hybrid DFT (HSE06) run on KLaZr2Se6 [P4/mmm], at 1.5 GPa (remark: doubtful: the step to a band edge, which was taken from another method's bands, may not hold here) finished: calculated smallest direct gap = 0.842 eV
hybrid DFT (HSE06) run on hexagonal trisodium antimonide finished: calculated smallest direct gap = 1.078 eV [expt.: band gap 1.1 eV (hexagonal, n-type photocathode)]
DFT (PBEsol) run on GaVC₂ [No. 160], in the AlVC₂ lattice finished: calculated smallest direct gap = 1.390 eV
r²SCAN0 run on ordered Mg₀.₂₅Cd₀.₂₅Zn₀.₅O [No. 156] finished: calculated smallest direct gap = 3.016 eV
PBE0@PBE run on Li₂HOI [No. 62] finished: calculated smallest direct gap = 6.126 eV
DFT (PBE) run on ordered Hf₀.₅Ti₀.₅O₂ [No. 166], in the HfZrO₄ lattice finished: calculated smallest direct gap = 1.591 eV
HSE06@PBE run on ordered MoS₀.₅Se₁.₅, nanosheet, +1.5% uniaxial strain along the shortest lattice vector finished: calculated smallest direct gap = 2.077 eV
DFT (PBE) run on α-gallium sesquioxide [No. 167], in the V₂O₃ lattice finished: calculated smallest direct gap = 2.976 eV [expt.: unstrained Ga2O3 (corundum, R-3c): smallest direct gap 5.32 eV]
GW (G0W0 from PBE) run on ordered Mg₀.₇₅Cd₀.₂₅O [No. 221], +2% biaxial strain parallel to (110) finished: calculated smallest direct gap = 4.460 eV
DFT (PBEsol) run on ordered Mg₀.₅Zn₀.₅O [No. 166], +2% uniaxial strain parallel to [11̄00] finished: calculated smallest direct gap = 2.761 eV [expt.: Mg0.5Zn0.5O (alloy, P63mc): band gap 4.5 eV (film)]
DFT (PBEsol) run on HfZrO4 [P21/c], -3% biaxial strain in the (001) plane finished: calculated smallest direct gap = 3.674 eV
DFT (PBE) run on H₂Sb₂ZrO₆ [No. 164] finished: calculated smallest direct gap = 3.218 eV